First-principles data

crystal & space group & system & observed & functional & result \\
\hline
PbSi$_2$C$_3$ & P3m1 & - & - & PW91 & elastic stiffness constant C$_{33}$ 363.1 GPa; elastic stiffness constant C$_{44}$ 90.14 GPa \\
KCaI3 & P4/mbm & - & - & PW91 & elastic stiffness constant C$_{33}$ 37.79 GPa; elastic stiffness constant C$_{44}$ 6.76 GPa; ν$_H$ 0.299; aggregate compressional wave velocity V$_P$ 2.787 km/s; polycrystalline transverse sound velocity 1.493 km/s; θ$_D$ from elastic constants 139.8 K \\
GaTe & P63/mmc & on the lattice of GaSe & - & PBE+D3(BJ) & elastic stiffness constant C$_{33}$ 126.6 GPa; elastic stiffness constant C$_{44}$ 26.13 GPa; ν$_H$ 0.298 \\
trigonal Te & P3221 & - & C33 70 GPa (trigonal, single crystal), C44 31.4 GPa (trigonal, single crystal), Poisson's ratio 0.33 (hexagonal), longitudinal speed of sound 2610 m/s, or 2.61 km/s, transverse speed of sound 1.41 km/s (polycrystal, 98% dense, ultrasonic pulse-echo), Debye temperature 153 K (low-temperature value) & PBE & elastic stiffness constant C$_{33}$ 66.55 GPa; elastic stiffness constant C$_{44}$ 32.23 GPa; ν$_H$ 0.216; aggregate compressional wave velocity V$_P$ 2.708 km/s; polycrystalline transverse sound velocity 1.630 km/s; θ$_D$ from elastic constants 164.6 K \\
wurtzite LiBr & P63mc & - & LiBr (Fm-3m): transverse speed of sound 2.072 km/s (isotropic speed), Debye temperature 340 K (from measurements near half the Debye temperature); LiBr (rock salt, Fm-3m): Poisson's ratio 0.253 (295 K, Hill average of single-crystal elastic constants, ultrasonic pulse), longitudinal speed of sound 3.624 km/s (295 K, Hill average of single-crystal elastic constants, ultrasonic pulse) & r2SCAN+D3(BJ) & elastic stiffness constant C$_{33}$ 34.27 GPa; elastic stiffness constant C$_{44}$ 6.88 GPa; ν$_H$ 0.356; aggregate compressional wave velocity V$_P$ 3.309 km/s; polycrystalline transverse sound velocity 1.563 km/s; θ$_D$ from elastic constants 180.7 K \\
ZrPtNiSi2 & I-4m2 & - & - & PBE & elastic stiffness constant C$_{33}$ 293.5 GPa; elastic stiffness constant C$_{44}$ 74.62 GPa; Drude ħω_p (rms average over x, y and z) 4.747 eV; ab-plane unscreened plasma frequency 4.081 eV; Drude plasma frequency for light polarized along c 5.856 eV; (ρλ)_avg over directions 10.54 10⁻¹⁶ Ω m² \\
Sc3In2N5 & I4/mmm & - & - & PBEsol & elastic stiffness constant C$_{33}$ 333.0 GPa; elastic stiffness constant C$_{44}$ 139.1 GPa; ν$_H$ 0.232; aggregate compressional wave velocity V$_P$ 7.775 km/s; polycrystalline transverse sound velocity 4.594 km/s; θ$_D$ from elastic constants 666.2 K \\
SrCaTa$_2$O$_6$ & P4/mmm & - & - & PBE & elastic stiffness constant C$_{33}$ 380.6 GPa; elastic stiffness constant C$_{44}$ 36.47 GPa; ν$_H$ 0.337; aggregate compressional wave velocity V$_P$ 6.116 km/s; polycrystalline transverse sound velocity 3.032 km/s; θ$_D$ from elastic constants 428.7 K \\
MgGeN2 & P3m1 & - & - & PBEsol & elastic stiffness constant C$_{33}$ 279.3 GPa; elastic stiffness constant C$_{44}$ 54.96 GPa \\
r-boron nitride & R3m & - & - & r2SCAN+rVV10 & elastic stiffness constant C$_{33}$ 37.90 GPa; elastic stiffness constant C$_{44}$ 6.67 GPa \\
Na$_4$PtO$_4$ & I4/m & - & - & PBE & elastic stiffness constant C$_{33}$ 105.6 GPa; elastic stiffness constant C$_{44}$ 16.36 GPa \\
AlGa$_2$N$_3$ & P3m1 & - & - & LDA & elastic stiffness constant C$_{33}$ 429.9 GPa; elastic stiffness constant C$_{44}$ 98.63 GPa; ν$_H$ 0.264; H$_V$ (empirical estimate) 17.34 GPa; aggregate compressional wave velocity V$_P$ 8.204 km/s; polycrystalline transverse sound velocity 4.643 km/s \\
Cd$_3$MgS$_3$Se & P3m1 & - & - & PBE & elastic stiffness constant C$_{33}$ 82.19 GPa; elastic stiffness constant C$_{44}$ 14.58 GPa; ν$_H$ 0.354; aggregate compressional wave velocity V$_P$ 4.176 km/s; polycrystalline transverse sound velocity 1.985 km/s; θ$_D$ from elastic constants 223.6 K \\
TaNbN & P4/nmm & - & - & PBEsol & elastic stiffness constant C$_{33}$ 430.5 GPa; elastic stiffness constant C$_{44}$ 95.64 GPa; Drude ħω_p (rms average over x, y and z) 5.369 eV; ab-plane unscreened plasma frequency 6.245 eV; Drude plasma frequency for light polarized along c 2.912 eV; (ρλ)_avg over directions 9.204 10⁻¹⁶ Ω m² \\
ZrSSe & P3m1 & - & - & PBE+D3(BJ) & elastic stiffness constant C$_{33}$ 47.56 GPa; elastic stiffness constant C$_{44}$ 13.39 GPa \\
GaAlAsSb & R3m & - & - & PBE & elastic stiffness constant C$_{33}$ 114.5 GPa; elastic stiffness constant C$_{44}$ 30.12 GPa \\
hexagonal yttria & P$\bar{3}$m1 & - & - & PBE & elastic stiffness constant C$_{33}$ 171.0 GPa; elastic stiffness constant C$_{44}$ 77.20 GPa \\
YScAlN$_3$ & P3m1 & - & - & optB88-vdW & elastic stiffness constant C$_{33}$ 418.3 GPa; elastic stiffness constant C$_{44}$ 113.2 GPa \\
WO3 & P4/nmm & - & WO3 (phase not stated): Debye temperature 380 K (1 to 55 K, calorimetric, heat capacity) & AM05 & elastic stiffness constant C$_{33}$ 193.1 GPa; elastic stiffness constant C$_{44}$ 58.40 GPa; ν$_H$ 0.263; aggregate compressional wave velocity V$_P$ 6.590 km/s; polycrystalline transverse sound velocity 3.735 km/s; θ$_D$ from elastic constants 512.5 K \\
langasite-type Sr$_3$Ga$_3$Si$_2$TaO$_{14}$ & - & - & - & PBEsol & elastic stiffness constant C$_{33}$ 193.9 GPa; elastic stiffness constant C$_{44}$ 50.76 GPa; ν$_H$ 0.299; aggregate compressional wave velocity V$_P$ 5.633 km/s; polycrystalline transverse sound velocity 3.018 km/s; θ$_D$ from elastic constants 425.8 K \\
wurtzite zinc telluride & P6$_3$mc & - & - & LDA & elastic stiffness constant C$_{33}$ 109.1 GPa; elastic stiffness constant C$_{44}$ 21.16 GPa \\
CuPt-ordered GaAlAs$_2$ & - & - & - & PBEsol & elastic stiffness constant C$_{33}$ 143.7 GPa; elastic stiffness constant C$_{44}$ 32.82 GPa \\
Sc$_3$GaN$_4$ & R$\bar{3}$m & - & - & PBEsol & elastic stiffness constant C$_{33}$ 433.3 GPa; elastic stiffness constant C$_{44}$ 108.4 GPa \\
ScInN$_2$ & R$\bar{3}$m & - & - & PW91 & elastic stiffness constant C$_{33}$ 336.8 GPa; elastic stiffness constant C$_{44}$ 80.85 GPa; ν$_H$ 0.256; aggregate compressional wave velocity V$_P$ 7.085 km/s; polycrystalline transverse sound velocity 4.059 km/s; θ$_D$ from elastic constants 580.4 K \\